- β-Sn, pressure: 8 GPa: r²SCAN theoretical bandgap energy 0.00 eV [experiment: Sn (I41/amd) at ambient pressure: band gap 0 eV (a metal, no gap)]
- TiMoN (I41md): PBEsol (remark: doubtful) ρ(300 K) 101.2 μΩ-cm
- YAgSn (P63mc): PBEsol (remark: doubtful) phonon-limited in-plane resistivity ρ_ab at room temperature 21.19 μΩ-cm, c-axis electron-phonon resistivity at room temperature 59.88 μΩ-cm, λ_ep 0.087, electron MFP at room temperature 25.21 nm
- Mg2SiGeO6 (R3): PBEsol theoretical bandgap energy 4.65 eV
- HfNbC2 (P4/mmm): PBEsol direction-averaged resistivity scaling figure of merit (ρ_0λ) 9.843 10⁻¹⁶ Ω m², (ρλ)_ab 10.40 10⁻¹⁶ Ω m², ρλ figure of merit for c-axis transport 8.887 10⁻¹⁶ Ω m², VRH Poisson's ratio 0.202, polycrystalline P-wave velocity 7.318 km/s, S-wave velocity of the polycrystalline material 4.474 km/s
- NaNCO (R3m): r²SCAN effective mass of electrons 0.63 mₑ
- Rb2S (Fm-3m), in the unit cell of Rb2Se: LDA theoretical bandgap energy 1.50 eV
- Sc2GaN3 (P-3m1): PBEsol ρ 5.289 g cm⁻³, average nearest-neighbor distance ⟨d_NN⟩ 2.183 Å, a-axis length 3.124 Å, c-axis length 7.492 Å, mean bond length between the Ga site and its 6 nearest neighbours 2.156 Å
- zinc-blende CdS (F-43m): GW (G0W0 from PBE) theoretical bandgap energy 1.94 eV [experiment: band gap 2.42 eV (sphalerite, 298 K)]
- CsCl-type CaHg (Pm-3m): LDA bulk modulus B_0 50 GPa
- Sr2ZnN2 (I4/mmm), on the lattice of Ca2ZnN2: PBE orientationally averaged effective hole mass (harmonic average) 0.613 mₑ
- ordered Cd0.5Hg0.5Te (P-4m2): PBEsol (remark: doubtful) mean linear expansion coefficient α at room temperature 5.484 ×10⁻⁶ K⁻¹
- NaInO2 (R-3m), +1% axial strain in the [0001] direction: PBEsol (remark: doubtful) orientationally averaged effective hole mass (harmonic average) 1.424 mₑ
- rocksalt CsCl: LDA (remark: without LO-TO splitting) highest optical phonon frequency at Γ 114 1/cm [experiment: CsCl (Pm-3m): highest zone-centre phonon 101 cm⁻¹ (film, far-infrared transmission)]
- Ga2Cu (P-3m1), on the lattice of Al2Cu: LDA electronic density of states near the Fermi level (within about 0.2 eV) 0.281 states/eV per atom, Fermi velocity averaged over the Fermi surface 10.69 10⁵ m/s
- CaCu5-type SrCu5: LDA theoretical bandgap energy 0.00 eV